Experimentally, NbN (Fm-3m) has a Debye temperature of 363 K (calorimetric, heat capacity). Experimentally, NbN (hexagonal epsilon-NbN, P63/mmc) has a longitudinal speed of sound of 8.77 km/s (ceramic, 300 K, ultrasonic interferometry) and a transverse speed of sound of 4.91 km/s (ceramic, 300 K, ultrasonic interferometry). cubic NbN [Fm-3m, No. 225] was studied in PET-MAD-S 1.6 (machine-learned potential), where its polycrystalline longitudinal sound velocity equals 6.527 km s⁻¹, its isotropic aggregate VS equals 3.008 km s⁻¹ and its θD from elastic constants equals 456.6 K.
Within GFN1-xTB (tight binding), CoNi4Si10 [I4/mmm] (+1% biaxial strain in the (001) plane, other dimensions held) is found to have a strain energy Es of 2.138 meV/atom and a mean in-plane normal stress in the tension-positive convention of 2.187 GPa.
tetragonal Pt6AgIn [P4/mmm, No. 123] (-2% biaxial strain in the (110) plane) was studied in PBEsol, where its volume per atom equals 15.4 Å3/atom.
Within PBE+D3(BJ), ScB3N4 [Pmm2] is found to have a DOS within ~0.2 eV of EF of 0.119 states/eV per atom.
TaTiCo6Al4 [Pmm2] (-1% biaxial strain in the (001) plane) was studied in PBE, where its maximum distance from Ta to its first-shell neighbors equals 2.557 angstrom and its out-of-plane strain ε⊥ for the (001) orientation equals 0.970 %.
MgScS2I [I-4m2] (on the lattice of MgScSe2I) was studied in GW (G0W0 from PBE), where its calculated bandgap energy equals 3.36 eV.
MgCuO2 [Amm2] was studied in PBE, where its volume per atom equals 9.6 Å3/atom.
hexagonal MoSnS4 [P-6m2, No. 187] was studied in rev-vdW-DF2, where its E_form equals -0.49 eV/atom.
BaCoSO [Cmcm] (spins alternating (001) planes) was studied in PBEsol, where its magnetic moment per atom equals 0.00 μB/atom.
Within PBE, LiAu7O4 [C2/m] is found to have a mean distance between the lithium site and the 2 closest atoms of 1.862 angstrom.
HfZr3O8 [P2] was studied in MACE-MPA-0 (machine-learned potential), where its lowest optical-branch frequency at the BZ center (negative for an imaginary mode) equals 110.5 cm⁻¹.
Within PBE, B2 AlNi [Pm-3m] (+3% biaxial strain in the (111) plane) is found to have a DOS within ~0.2 eV of EF of 0.441 states/eV per atom, a mean carrier speed at the Fermi energy of 7.051 10⁵ m/s, a strain energy Es of 22.27 meV/atom and a mean in-plane normal stress in the tension-positive convention of 9.459 GPa.
Within PET-OMat-S (machine-learned potential), Ge5SiN8 [I-4] is found to have a volume per atom of 11.3 Å3/atom.
Sc5GaN6 [P4/mmm] was studied in PET-OMat-S+D3(BJ) (machine-learned potential), where its lowest optical-branch frequency at the BZ center (negative for an imaginary mode) equals -42.78 cm⁻¹.
As measured, GaS (P63/mmc) has a bulk modulus of 37 GPa. GaS [P63mc] was studied in PBE+D3(BJ), where its compression modulus equals 34 GPa.
hexagonal AlBNAs [P-6m2, No. 187] was studied in r2SCAN+D3(BJ), where its E_form equals -0.31 eV/atom.
monoclinic Pb4S2SeTe [Pm, No. 6] (+2.25% biaxial strain in the (100) plane, other dimensions held) was studied in LDA (VWN), where its calculated minimum direct band gap equals 0.538 eV.
chalcopyrite CuGaSe2 (+1.6% biaxial strain in the (001) plane, other dimensions held) was studied in PET-OMAD-S (machine-learned potential), where its strain energy Es equals 4.777 meV/atom and its mean in-plane normal stress in the tension-positive convention equals 2.150 GPa.
hexagonal CrN [P-6m2, No. 187] (+2.25% shear strain between [1-100] and [11-20]) was studied in rev-vdW-DF2, where its calculated bandgap energy equals 0.00 eV.
monoclinic ZrTi3O8 [C2/m, No. 12] (at 6 GPa) was studied in LDA, where its unit cell dimension a equals 9.072 angstrom, its lattice parameter b equals 5.989 angstrom, its length of lattice vector c equals 4.601 angstrom, its ρ equals 4.820 g/cm3 and its mean nearest-neighbor separation equals 1.935 angstrom.
hexagonal AlBNP [P-6m2, No. 187] was studied in PBE+D3(BJ), where its E_form equals -0.46 eV/atom.
Within MACE-MPA-0 (machine-learned potential), a nanosheet of SbVSe4 (+1.6% uniaxial strain in its plane, at right angles to a shortest lattice vector, other dimensions held) is found to have a strain energy Es of 1.516 meV/atom and a uniaxial membrane stress (negative in compression) of 0.730 N/m.
Within PBEsol, a nanosheet of ZrMoS4 (+3.6% biaxial strain in its plane) is found to have an E_vac − E_VBM of 6.28 eV.
Within PBE, β-Si3N4 (+0.8% uniaxial strain along [0001]) is found to have a direction-averaged hole mass mh (harmonic mean) of 1.024 mₑ, a strain energy Es of 0.974 meV/atom and a tension-positive uniaxial stress of 3.801 GPa.
rhombohedral LaBiAl2O6 [R32, No. 155] (+2.25% shear strain between [1-100] and [0001]) was studied in PBEsol (remark: doubtful: the cells may differ in a second way, such as a distortion that only some of them made, so their differences needn't come from the stated change), where its effective mass of electrons equals 0.35 mₑ.
Within r2SCAN+D3(BJ)-ATM, Mg2CdZn2Te5 [Imm2] is found to have a volume per atom of 31.5 Å3/atom.
Experimentally, TiPtSi (Pnma) has a = 6.336, b = 3.802, c = 7.337 Å (powder XRD, on the paper's own axes). orthorhombic TiPtSi [Pnma, No. 62] (-3% biaxial strain in the (001) plane) was studied in PBEsol, where its unit cell dimension a equals 6.111 angstrom, its lattice parameter b equals 3.667 angstrom, its length of lattice vector c equals 7.507 angstrom, its ρ equals 10.70 g/cm3, its mean nearest-neighbor separation equals 2.445 angstrom and its shortest bond length from Pt to its first coordination sphere equals 2.386 angstrom.
Within PET-OMAD-S+D3(BJ) (machine-learned potential), trigonal H2CdO2 [P-3m1, No. 164] (-0.8% biaxial strain in the (0001) plane) is found to have a lowest optical-branch frequency at the BZ center (negative for an imaginary mode) of 244.8 cm⁻¹.
When unstrained BiFeO3 (R3c) is measured, the ordered moment is 3.75 μB (for Fe). T-phase BiFeO3 (+1.6% biaxial strain in the (001) plane) was studied in LDA+U, where its direction-averaged hole mass mh (harmonic mean) equals 2.099 mₑ and its maximum local spin moment equals 3.984 μ_B.
alpha-quartz GeO2 [P3221, No. 154] (+2% biaxial strain in the (10-10) plane, other dimensions held) was studied in PBE, where its effective mass of electrons equals 0.43 mₑ.
Within mBJ, orthorhombic GeAs2STe3 [Imm2, No. 44] (on the lattice of GeSb2STe3) is found to have a calculated bandgap energy of 0.00 eV.
Ni2BO3F [Pnma] was studied in PBE+U, where its maximum local spin moment equals 1.810 μ_B.